DFT results

monoclinic K2PbSSe (#11) by r2SCAN+rVV10 -> calculated smallest direct gap 1.624 eV
ilmenite-type SnTiO3, two-dimensional crystal, 1 layer by HSE06 -> calculated smallest direct gap 3.656 eV
monoclinic K2HgTe2(010) surface (#12), 7.0 Å film by HSE06 -> calculated smallest direct gap 2.671 eV
cubic Ba2AuP (#225) by HSE06 -> calculated smallest direct gap 1.312 eV, hole mass (harmonic mean over directions) 0.247 m_e
monoclinic Ca2Nb2O7 (#12) by rev-vdW-DF2 -> calculated smallest direct gap 4.193 eV
monoclinic Rb2CaZn2Se4(010) surface (#12), 4.1 Å film by HSE06 -> calculated smallest direct gap 3.128 eV
YCoSn (Pnma), (100) surface, 3.6 Å film by r²SCAN (remark: doubtful: the gap is so narrow that the bands may be crossed or inverted) -> calculated smallest direct gap 0.392 eV
WMoS4 (Pc), sheet, 2 layers by HSEsol -> calculated smallest direct gap 2.298 eV, hole mass (harmonic mean over directions) 1.119 m_e; vs lab value: bulk Mo0.5W0.5S2 (alloy, 2H, P63/mmc): smallest direct gap 1.94 eV (80 K, reflectance spectroscopy)